C24H30S2Se4 (P-1): theory against experiment

Volume. Measurements give 10.24 Å³/atom (100 K, diffraction). Calculations give 9.85 Å³/atom with r²SCAN+rVV10.